Calculated properties

Calculations on BGa<sub>4</sub>In<sub>2</sub>P<sub>7</sub> (space group Cm) with WC yield a calculated maximum bandgap in the neighbourhood of the Fermi energy of 0.698 eV and a calculated HOMO-LUMO gap of 0.698 eV. Calculations on Ta incorporated on the Cu sublattice (TaCu) in delafossite copper aluminum dioxide (space group R-3m) (6.25% Ta) with DD-r2SCANH (remark: doubtful: the step to a band edge, which was taken from another method's bands, may not hold here) yield a calculated maximum bandgap in the neighbourhood of the Fermi energy of 1.538 eV and a calculated HOMO-LUMO gap of 1.538 eV. Calculations on Ag9BS6 (space group P1) with r2SCAN+D3(BJ) yield a calculated maximum bandgap in the neighbourhood of the Fermi energy of 0.601 eV and a calculated HOMO-LUMO gap of 0.601 eV. Calculations on ordered Ga<sub>0.75</sub>Al<sub>0.25</sub>P (space group I2<sub>1</sub>2<sub>1</sub>2<sub>1</sub>) with HSE yield a calculated maximum bandgap in the neighbourhood of the Fermi energy of 2.292 eV and a calculated HOMO-LUMO gap of 2.292 eV. With BLYP, we obtain for vanadium incorporated on the W sublattice in tungsten dinitride (WN<sub>2</sub>) (space group Fd-3m) (25% V) (remark: doubtful) a calculated maximum bandgap in the neighbourhood of the Fermi energy of 0.633 eV. With HSE06+D3(BJ), we obtain for a neutral O monovacancy (VO) (site 5 of 5) in AgO<sub>5</sub>Se<sub>2</sub> (space group P-1) (32-atom cell) (remark: doubtful: the cells may be in different spin or electronic states, so their differences needn't come from the stated change) a calculated maximum bandgap in the neighbourhood of the Fermi energy of 1.228 eV and a calculated HOMO-LUMO gap of 0.912 eV. Calculations on rhombohedral LaGaO3 (space group R-3c) with HSE yield a calculated maximum bandgap in the neighbourhood of the Fermi energy of 5.570 eV and a calculated HOMO-LUMO gap of 5.570 eV. In the lab, LaGaO3 (Pnma) shows a band gap of 4.4 eV. With GGA-PBEsol, we obtain for a neutral Se-on-Te antisite (SeTe) (site 1 of 3) in ordered CdSe<sub>0.125</sub>Te<sub>0.875</sub> (space group Fmm2) (32-atom cell) a calculated maximum bandgap in the neighbourhood of the Fermi energy of 0.508 eV and a calculated HOMO-LUMO gap of 0.508 eV. With DD-r2SCANH, we obtain for NaZnP (space group P63/mmc) a calculated maximum bandgap in the neighbourhood of the Fermi energy of 2.297 eV and a calculated HOMO-LUMO gap of 2.297 eV. With r²SCAN, we obtain for Na substituting for Ag (site 1 of 3) in Ag2SnSe3 (space group Fdd2) (1 in 8) a calculated maximum bandgap in the neighbourhood of the Fermi energy of 0.451 eV. In experiments on undoped Ag2SnSe3 (phase not stated), the band gap is 0.81 eV (293 K, photoelectric measurements). Calculations on Hf incorporated on the Ti sublattice (HfTi) (site 1 of 3) in Ge<sub>2</sub>Pt<sub>5</sub>Si<sub>3</sub>Ti<sub>5</sub> (space group Imm2) (20% Hf) with evGW0@r2SCAN yield a calculated maximum bandgap in the neighbourhood of the Fermi energy of 1.555 eV and a calculated HOMO-LUMO gap of 1.555 eV. With B1WC, we obtain for Ti incorporated on the In sublattice (TiIn) in beta-indium(II) selenide (1 in 16) a calculated maximum bandgap in the neighbourhood of the Fermi energy of 0.488 eV, a calculated HOMO-LUMO gap of 0.000 eV, a total spin magnetic moment of the cell of 1 μB and a largest single-site spin moment (m<sub>max</sub>) of 0.824 μB. When undoped InSe (P63/mmc) is measured, the band gap is 1.27 eV (300 K, optical absorption).